First-principles data

We ran r²SCAN+rVV10 on a two-dimensional (2D) nanosheet of 14H polytype of lead iodide (3 monolayers) and found that its ionization potential (IP) is 6.49 eV.
We ran mBEEF on a Mo_Zr center (next to 6 Au and 4 Pt) in Zr2PtAu3 (P4mm, no. 99) (substitution level 1/8) (remark: doubtful: it includes the strain energy of another functional's geometry) and found that its substitutional energy is 3.41 eV.
When the (1 1 0) surface of LaTa2Fe3 (P4/mmm, no. 123) (6.4 Å thick film) is calculated with HISS, the calculated band gap is 0.00 eV.
When the (10-10) surface of Sc3PdAl3Si2 (P-62m, no. 189) (11.4 Å thick film) is calculated with DFT (r2SCAN), the WF is 3.31 eV.
We ran DFT (r2SCAN) on the (1 0 0) surface of Ba3Pd2Ga2 (Immm, no. 71) (4.3 Å thick film) and found that its WF is 2.69 eV.
When Cu2ZnI4 (I-42m, no. 121) is calculated with DFT-PBEsol, the lowest optical phonon frequency at Γ (imaginary shown as negative) is 51.13 cm^-1.
When the (11-20) surface of TaW3N4 (P-6m2) (7.2 Å film) is calculated with hybrid DFT (HSE06) (remark: doubtful: it includes the strain energy of another functional's geometry), the surface energy σ is 2.08 J m-2.
We ran DFT-PBEsol on the (0 1 0) surface of Ta2NbAsP2 (Amm2, no. 38) (10.0 Å thick film) and found that its WF is 4.21 eV.
We ran DFT (r2SCAN) on Si substituting for As (next to 2 Al and 2 In) in In2AlAs3 (C2221) (1 in 12) and found that its calculated largest energy gap near the Fermi level is 0.807 eV and its calculated E_LUMO − E_HOMO is 0.000 eV.
When 6R-tantalum diselenide (R3m, no. 160) is calculated with r²SCAN+SOC, the N(E) within ~0.4 eV of EF is 0.527 states/eV per atom.
When Y5Ir3 (P63/mcm) is calculated with r²SCAN+rVV10, the N(E) within ~0.4 eV of EF is 0.667 states/eV per atom.
When Sr2Sb2O2S3 (C2/m, no. 12) is calculated with hybrid DFT (HSE06), the unit-cell parameter a is 13.01 Å, the b is 3.896 Å and the length of lattice vector c is 9.508 Å.
When Cs2Sr2STe2 (C2/m, no. 12) is calculated with DFT (LDA) (remark: doubtful: it includes the strain energy of another functional's geometry), the heat of formation is -1.43 eV per atom.
We ran PBEsol+SOC on CoNiB (Fdd2) and found that its N(E) within ~0.4 eV of EF is 0.888 states/eV per atom.
We ran DFT-PBEsol on an Al_Ni⁰ center in NbCoNiAl (F-43m, no. 216) (simulation box of 32 atoms) and found that its mean outward displacement of first-shell atoms from the defect site is 0.072 Å and its maximum host-atom displacement is 0.080 Å.
When the (0 0 1) surface of RbNaCdO2 (C2/c, no. 15) (9.6 Å thick film) is calculated with MACE-MPA-0 (machine-learned potential), the surface energy σ is 0.47 J m-2.
When a F_i⁰ center in MgVF6 (R-3, no. 148) (simulation box of 32 atoms) is calculated with DFT (r2SCAN), the N(E) within ~0.4 eV of EF is 0.195 states/eV per atom, the spin polarisation near the Fermi level is 88.97 %, the net spin magnetization integrated over the cell is 3 Bohr magnetons and the maximum spin magnetic moment on a single atom is 0.802 Bohr magnetons.
When a Bi_Te center (site 1 of 3) in ordered MoVS2.5Te1.5 (P3m1, no. 156) (substitution level 1/9) is calculated with r²SCAN+rVV10, the substitutional energy is 1.04 eV.
When TlHF2 (C2/m, no. 12) is calculated with RS-DDH, the calculated band gap is 6.48 eV.
We ran DFT-PBEsol on a V_In⁰ center (site 2 of 5) in In5Ga2Te5Se2 (P1, no. 1) (simulation box of 42 atoms) and found that its N(E) within ~0.4 eV of EF is 0.370 states/eV per atom.
We ran r²SCAN+SOC on the (1 0 0) surface of Sn2HgS3 (I4/mmm, no. 139) (3.9 Å thick film) and found that its electron affinity χ is 4.02 eV.
We ran PET-OMat-S (machine-learned potential) on HfZrCN (P3m1) and found that its heat of formation is -1.43 eV per atom.
We ran DFT (r2SCAN) on Na replacing Sc in NaCl-type ScSe (1 of 16 replaced) and found that its substitutional energy is -0.19 eV.
When the (1 1 0) surface of ordered RuGe0.5Sn0.5 (P4/mmm, no. 123) (6.5 Å thick film) is calculated with DFT-PBEsol, the WF is 4.71 eV.
We ran DFT (r2SCAN) on the (111) surface of Sc6Al2O (Fm-3m) (15.2 Å film) and found that its N(E) within ~0.2 eV of EF is 1.114 states/eV per atom.
We ran r²SCAN+D3(BJ) on Zr2Ta2Se7S (P-3m1) (middle pair) and found that its N(E) within ~0.4 eV of EF is 0.355 states/eV per atom.
We ran DFT-PBEsol on a V_Ag⁰ center in Zr5AgSn3 (P63/mcm, no. 193) (36 atoms per supercell, pure elements as reference) and found that its formation energy is 0.47 eV.
Experiment gives CoPd3 (alloy, Fm-3m) a saturation moment per atom of 0.85 μB (magnetic induction). When CoPd3 (I4/mmm, no. 139) is calculated with hybrid DFT (HSE06), the magnetization M is 0.77 μ_B/atom.
We ran N12 on the (0001) surface of Ta3S4 (P63/m, no. 176) (5.0 Å thick film) and found that its WF is 4.03 eV.
We ran DFT (LDA) on In substituting for Nb in a sheet of NbOBr2 (1 in 8) (remark: doubtful: it includes the strain energy of another functional's geometry) and found that its substitutional energy is 2.91 eV.
We ran DFT (r2SCAN) on an As_Fe center in Heusler FeCo2Ge (Fm-3m, no. 225) (substitution level 1/8) and found that its N(E) within ~0.4 eV of EF is 0.270 states/eV per atom, its net spin magnetization integrated over the cell is 45 Bohr magnetons and its maximum spin magnetic moment on a single atom is 3.164 Bohr magnetons.
We ran DFT (r2SCAN) on the (110) surface of V4WRu (P4/mmm) (8.4 Å film) and found that its mean nearest-neighbour distance is 2.527 Å, its slab thickness between the outermost nuclei is 6.400 Å and its minimum nearest-neighbour distance is 2.456 Å.